DFT results

[r2SCAN meta-GGA] TiNiSi-type MnNiGe: average volume per atom = 13.2 A^3/atom
[r²SCAN+rVV10] orthorhombic CuGaSeS (No. 24): average volume per atom = 19.9 A^3/atom
[r²SCAN+rVV10] Rb2InGe4As7 (Cm): average volume per atom = 27.6 A^3/atom
[r2SCAN meta-GGA] BaSr2IrO5 (Immm): average volume per atom = 15.2 A^3/atom
[r2SCAN meta-GGA] trigonal Mg2Rh3Al (No. 164): average volume per atom = 14.1 A^3/atom
[r2SCAN meta-GGA] cubic Mn7Fe (No. 229): average volume per atom = 13.7 A^3/atom
[r2SCAN meta-GGA] rhombohedral Li3MgNi4O8 (No. 166): average volume per atom = 8.6 A^3/atom
[r²SCAN0] trigonal SrCa2O3 (No. 164): average volume per atom = 14.7 A^3/atom
[r2SCAN meta-GGA] tetragonal PdAu4In2 (No. 139): average volume per atom = 18.2 A^3/atom
[r²SCAN+U] orthorhombic Cu2MgO3 (No. 65): average volume per atom = 10.4 A^3/atom; vs expt.: Cu2MgO3 (Pmmn): volume 9.94 Å³/atom (diffraction)
[r2SCAN meta-GGA] monoclinic ZrNb5C6 (No. 12): average volume per atom = 11.5 A^3/atom
[r2SCAN meta-GGA] rhombohedral Ti3NbC4 (No. 166): average volume per atom = 10.4 A^3/atom
[r²SCANh] triclinic InGa7O12 (No. 2): average volume per atom = 10.8 A^3/atom
[r²SCAN+rVV10] Li2MgF4 (P4122): average volume per atom = 9.9 A^3/atom
[r²SCAN+rVV10] tetragonal CoNbO4 (No. 109): average volume per atom = 10.1 A^3/atom; vs expt.: CoNbO4 (C2/m): volume 11.76 Å³/atom (diffraction)
[r2SCAN meta-GGA] tetragonal CaIr2Ga2 (No. 129): average volume per atom = 18.2 A^3/atom
[r²SCAN+U+rVV10] Mg2MnF6 (P42/mnm): average volume per atom = 11.5 A^3/atom
[r²SCAN+U] monoclinic Li4Cr5Ti3O16 (No. 8): average volume per atom = 9.9 A^3/atom
[r2SCAN meta-GGA] monoclinic Mg2Ge3O8 (No. 12): average volume per atom = 10.4 A^3/atom
[r²SCANh] niter (KNO3): average volume per atom = 15.5 A^3/atom; vs expt.: volume 15.96 Å³/atom (298 K, diffraction)
[r²SCAN+rVV10] triclinic As16S17 (No. 1): average volume per atom = 25.9 A^3/atom
[r2SCAN meta-GGA] RbMg4Bi3 (P4/mmm): average volume per atom = 32.8 A^3/atom
[DFT (PBEsol)] tetragonal Ti4ZnBi2 (No. 140): average volume per atom = 19.1 A^3/atom
[r²SCAN+rVV10] monoclinic W3Se5S (No. 12): average volume per atom = 20.3 A^3/atom
[r2SCAN meta-GGA] tetragonal Zn3BeS4 (No. 121): average volume per atom = 18.1 A^3/atom
[r²SCAN+rVV10] orthorhombic Zr3AuS (No. 63): average volume per atom = 20.0 A^3/atom
[r2SCAN meta-GGA] tetragonal TcZnSn4 (No. 140): average volume per atom = 21.3 A^3/atom
[r²SCAN+rVV10] orthorhombic Rb3In2Sb2 (No. 71): average volume per atom = 40.6 A^3/atom
[r²SCAN+U] orthorhombic PbZnVO4(OH) (No. 19): average volume per atom = 12.0 A^3/atom
[r²SCAN+rVV10] Ca2SiSe4 (Pnma): average volume per atom = 27.9 A^3/atom
[r²SCAN+D4] orthorhombic TiAsTe (No. 71): average volume per atom = 20.1 A^3/atom; vs expt.: volume 20.00 Å³/atom (153 K, diffraction)
[r2SCAN meta-GGA] cubic MgCuAs (No. 216): average volume per atom = 16.9 A^3/atom; vs expt.: MgCuAs (P4/nmm): volume 16.31 Å³/atom (diffraction)